Computed values

Formula; Symmetry; Case; lab value; Method; Remark; Result
NiRuHf2; #123; with the lattice vectors of Hf2RuRh; -; HSE06; -; "near-Fermi-level density of states (DOS, window half-width ≈ 0.2 eV) 0.539 states/eV per atom; ⟨vF⟩ 4.930 10⁵ m/s"
rhombohedral NbKO3; #160; under uniaxial strain of +1% in the [1-100] direction; unstrained NbKO3 (P4mm): volume 12.98 Å³/atom (diffraction); PBEsol; doubtful: the cells may differ in a second way, such as a distortion that only some of them made, so their differences needn't come from the stated change; average volume per atom 13 Å3/atom
SnCd2GeP4; #82; +3.6% equibiaxial strain in (100); -; DD-RSH-CAM+SOC; -; calculated smallest direct gap 0.953 eV
Ni3Fe3Sb2As; #174; -; -; HSE06; not the ground state; formation energy from the elements -0.1 eV/atom
stannite HgCu2GeS4; -; +0.5% equibiaxial strain in (110); -; r²SCAN; -; (110) out-of-plane strain -0.400 %
ordered PtSi0.25Ge0.75; #160; with the lattice vectors of Sn4SiGe3; -; optB88-vdW; doubtful: a control may not isolate what it is meant to, or may not be quite as described; near-Fermi-level density of states (DOS, window half-width ≈ 0.2 eV) 0.334 states/eV per atom
CuHfSc2; #123; under uniaxial strain of -0.5% in the [001] direction; -; r²SCAN; -; mean transverse strain ε_trans 0.158 %
ε-TaN; #189; +1.6% equibiaxial strain in (0001); unstrained TaN (P-62m): volume 11.34 Å³/atom (diffraction); PET-OMat-S (machine-learned potential); -; average volume per atom 12 Å3/atom
RuCoGa2; P4/mmm; -; -; PBEsol; -; "lowest zone-center optical phonon frequency (negative if imaginary) 105.2 cm^-1; phonon-induced electrical resistivity parallel to the basal plane at room temperature 5.580 μΩ cm; phonon-limited electrical resistivity ρc at room temperature 6.717 μΩ cm; e-ph coupling constant 0.127; electron mean free path λ (300 K) 19.61 nm"
ordered Sr0.75Ca0.25S; #221; -; -; PBEsol; -; average volume per atom 26 Å3/atom
MgTe2; #58; -; -; PBEsol; doubtful; static dielectric constant ε0 15
NaKSe6At2; #146; -; -; HSE06; without LO-TO splitting; top zone-centre optical mode 281 cm^-1